First-principles data

We ran MACE-MPA-0 (machine-learned potential) on Ga3Al2NAs4 (No. 160) (remark: without LO-TO splitting) and found that its highest-frequency Γ mode without LO–TO splitting is 519 cm^-1. We ran PBE on NiCoAl (No. 216) (-0.75% biaxial strain in the (001) plane) (remark: doubtful) and found that its magnetic moment is 0.44 μB per atom. When YScO3 (No. 194) (+2.4% biaxial strain in the (10-10) plane, other dimensions held) is calculated with PBE, the mean distance to the closest neighbouring atom is 2.141 Å, the minimum first-shell distance around O is 2.079 Å and the distance from oxygen to the furthest atom in its first coordination sphere is 2.348 Å. When zircon (ZrSiO4) (+1.5% biaxial strain in the (100) plane) is calculated with HSE06@PBE, the calculated Eg^dir is 6.939 eV. When a two-dimensional structure of LiBiBr4 (+0.5% biaxial strain in its plane) is calculated with PBE, the average electron effective mass is 0.44 m0. In the lab, unstrained NbCrN (P4/nmm) shows a volume of 11.36 Å³/atom (diffraction). When Z-phase NbCrN (-0.5% biaxial strain in the (001) plane) is calculated with rev-vdW-DF2, the volume is 11.1 A^3/atom. When PbZrO2Se (No. 123) (at 2.5 GPa) is calculated with optB88-vdW, the calculated Eg^dir is 1.101 eV. When CsAgF2 (No. 123) is calculated with PBE+D3, the elastic stiffness constant C13 is 16.74 GPa, the elastic stiffness constant C33 is 70.81 GPa and the elastic stiffness constant C44 is 6.74 GPa. We ran PET-MAD-S 1.6 (machine-learned potential) on ordered Ga0.5Al0.5Sb (No. 8) (+2.4% biaxial strain in the (001) plane) and found that its strain-induced change in total energy is 9.480 meV per atom and its average in-plane stress (tensile positive) is 2.154 GPa. We ran PBE+SOC on PtTe2 (P-3m1) (-1% biaxial strain in the (10-10) plane) and found that its mean density of states in a window of roughly ±0.2 eV centred on EF is 0.432 states/eV per atom and its ⟨vF⟩ is 5.122 10⁵ m/s. We ran r²SCAN on ScVMo2 (No. 10) (+3% biaxial strain in the (010) plane) and found that its lowest zone-center optical phonon frequency (negative if imaginary) is 108.2 cm^-1. We ran PBEsol on TiNF (No. 216) (remark: without LO-TO splitting) and found that its highest-frequency Γ mode without LO–TO splitting is 530 cm^-1.